VNbCSn [P-6m2] by r2SCAN+D3(BJ)-ATM => calculated band gap 0.00 eV
LaNiRhSn<sub>2</sub> [P4/nmm] by OFR2 => calculated band gap 0.00 eV
Ba<sub>2</sub>PdPtS<sub>12</sub> [P-1] by HSE => calculated band gap 2.08 eV
W<sub>2</sub>RuNi, (100) slab, ~8 Å thick ({110} of the parent tetragonal lattice), outermost Ni replaced by Ir by HSE => calculated band gap 0.00 eV
MgCd<sub>3</sub>S<sub>2</sub>Se<sub>2</sub> [R3m], (11-20)-oriented surface, 4.2 Å thin film by r2SCAN+D3(BJ)-ATM => calculated band gap 2.71 eV
CsBr, (10-10) slab, thickness of about 13 Å, with substitution of the outermost Cs by Tl by HSE => calculated band gap 4.34 eV
Cu<sub>2</sub>GeSe<sub>3</sub> [Cmc2<sub>1</sub>], (010)-oriented surface, 10.1 Å thin film by PBEsol+D3(BJ) => calculated band gap 0.50 eV [expt.: bulk Cu2GeSe3 (Imm2): band gap 0.78 eV]
RbTlI<sub>2</sub> [R-3m] by optB86b-vdW => calculated band gap 3.02 eV
RuRh<sub>2</sub>Co [P4/mmm] by r²SCAN => calculated band gap 0.00 eV
Ge2Sn2SeTe3 [P4mm] by HSE => calculated band gap 0.59 eV
V3Mo [Immm] by r²SCAN => calculated band gap 0.00 eV
SrScCuTe<sub>3</sub> [P2<sub>1</sub>/m], (010)-oriented surface, 10.5 Å thin film by r2SCAN+rVV10 => calculated band gap 0.78 eV
Ir<sub>3</sub>Zn [Imm2], (100)-oriented surface, 8.2 Å thin film by MGGAC => calculated band gap 0.00 eV
Co<sub>2</sub>NiAu<sub>6</sub>Ga<sub>6</sub> [R3] by BEEF-vdW => calculated band gap 0.00 eV
Rh<sub>2</sub>NiGa<sub>3</sub> [P4/mmm], (101)-oriented surface, 11.3 Å thin film by GGA-PBEsol => calculated band gap 0.00 eV
AuCl2K [C2/m] by HSE => calculated band gap 4.94 eV
Co2Si3 [P-3m1], (0001) surface, 4.6 Å film by PBEsol+SOC => calculated band gap 0.00 eV
Ca<sub>2</sub>AsI [R-3m], (11-20)-oriented surface, 10.8 Å thin film by HSE => calculated band gap 1.81 eV
SnPtGe [F-43m], (110)-oriented surface, 4.4 Å thin film by HSE => calculated band gap 0.00 eV
Hf2PtAu [P21/m], (001) surface, 12.6 Å film by HSE => calculated band gap 0.00 eV
AgGa4Al3 [C2/m], (010) surface, 4.3 Å film by HSE12s => calculated band gap 0.00 eV
Y<sub>2</sub>GaAu [Amm2] by GGA-PBEsol => calculated band gap 0.00 eV
ZrTiFe2 [P4/mmm] by PBEsol+DMFT => calculated band gap 0.00 eV
δ-Pd<sub>2</sub>Al<sub>3</sub> [P-3m1], (11-20)-oriented surface, 4.2 Å thin film by HSE => calculated band gap 0.00 eV
HgNO<sub>3</sub>I [Pnma] by HSE06+D3 => calculated band gap 3.59 eV
Ca6ZnAl [I4/mmm], (100) surface, 5.3 Å film by WC => calculated band gap 0.00 eV
Cs<sub>2</sub>CdGeTe<sub>4</sub> [I-42m], (100)-oriented surface, 4.5 Å thin film by r2SCAN+D3(BJ) => calculated band gap 1.71 eV
HfTiGe<sub>2</sub>O<sub>8</sub> [Imm2] by SCAN => calculated band gap 2.04 eV
ScTe<sub>3</sub> [Cmcm] by HSE06+D3(BJ) => calculated band gap 0.00 eV
NbRh<sub>3</sub> [Pm-3m], (111)-oriented surface, 4.4 Å thin film by HSE12+SOC => calculated band gap 0.00 eV
CaAlSiH [P3m1] by HSE12 => calculated band gap 1.08 eV
AgInSn3 [C2/m], (001) surface, 17.4 Å film by HSE => calculated band gap 0.00 eV